Ta4RuN5 (P-6m2)
functional: DFT-r2SCAN
D(E) averaged from about 0.2 eV below to about 0.2 eV above E_F: 0.394 states/eV per atom

Ti3Co3Ge2Si (P-6)
functional: revPBE
D(E) averaged from about 0.2 eV below to about 0.2 eV above E_F: 0.771 states/eV per atom

HgSnS2 (P4mm)
functional: DFT (LDA)
remark: doubtful
D(E) averaged from about 0.2 eV below to about 0.2 eV above E_F: 0.213 states/eV per atom

CoNiSi4 (R-3m)
functional: revTPSS
D(E) averaged from about 0.2 eV below to about 0.2 eV above E_F: 0.184 states/eV per atom

CuGa2GeN4 (P-6m2), on the lattice of CuGa2SiN4
functional: DFT-PBEsol
D(E) averaged from about 0.2 eV below to about 0.2 eV above E_F: 0.140 states/eV per atom

Na6CS (Pmmm), at 1.5 GPa
functional: DFT (LDA)
D(E) averaged from about 0.2 eV below to about 0.2 eV above E_F: 0.299 states/eV per atom

rocksalt SiC (Fm-3m)
functional: DFT-PBEsol
D(E) averaged from about 0.2 eV below to about 0.2 eV above E_F: 0.141 states/eV per atom
energy per atom referenced to the R3m structure: 657.4 meV atom⁻¹

PbLi6Sc (R-3m), on the lattice of NaLi6Sc
functional: DFT-PBE
D(E) averaged from about 0.2 eV below to about 0.2 eV above E_F: 0.870 states/eV per atom

rocksalt ZrC (Fm-3m), +3% uniaxial strain along [001]
functional: DFT-PBE
D(E) averaged from about 0.2 eV below to about 0.2 eV above E_F: 0.155 states/eV per atom
mean Fermi speed: 5.488 10⁵ m/s
strain energy per atom: 13.76 meV atom⁻¹
stress along the uniaxial loading direction (positive for tension): 10.90 GPa

Ga2SeTe2, sheet
functional: LDA+SOC
D(E) averaged from about 0.2 eV below to about 0.2 eV above E_F: 0.429 states/eV per atom

Pb2TiTaO6 (P4/mmm), -1% uniaxial strain along [100]
functional: DFT-PBE
D(E) averaged from about 0.2 eV below to about 0.2 eV above E_F: 0.301 states/eV per atom
spin polarization near the Fermi level: 28.87 %
strain energy per atom: 1.085 meV atom⁻¹
stress along the uniaxial loading direction (positive for tension): -2.636 GPa

Ir
functional: DFT-PBE
D(E) averaged from about 0.2 eV below to about 0.2 eV above E_F: 0.951 states/eV per atom
mean Fermi speed: 7.723 10⁵ m/s
G_VRH: 208.4 GPa
Young's modulus (Voigt–Reuss–Hill average): 519.3 GPa
C11: 546.1 GPa
C12: 238.0 GPa
expt.: shear modulus = 220 GPa (298 K), Young's modulus = 517 GPa (fcc, 293 K, static), C11 = 596 GPa (0 K), C12 = 242 GPa (single crystal, 300 K)

Ti2WNiSi4 (Pm), +2.4% biaxial strain in the (001) plane, other dimensions held
functional: DFT-PBEsol
D(E) averaged from about 0.2 eV below to about 0.2 eV above E_F: 0.527 states/eV per atom
average in-plane stress (σ_xx + σ_yy)/2 (tensile > 0): 8.974 GPa

TiVSi4 (F222), -2% biaxial strain in the (100) plane
functional: DFT-PBE
D(E) averaged from about 0.2 eV below to about 0.2 eV above E_F: 0.303 states/eV per atom
strain energy per atom: 13.76 meV atom⁻¹
average in-plane stress (σ_xx + σ_yy)/2 (tensile > 0): -8.788 GPa

Ge3Si2C (I-4m2)
functional: DFT-PBE
remark: doubtful
D(E) averaged from about 0.2 eV below to about 0.2 eV above E_F: 0.033 states/eV per atom

LiAg (R-3m)
functional: vdW-DF-cx
D(E) averaged from about 0.2 eV below to about 0.2 eV above E_F: 0.322 states/eV per atom
mean Fermi speed: 10.35 10⁵ m/s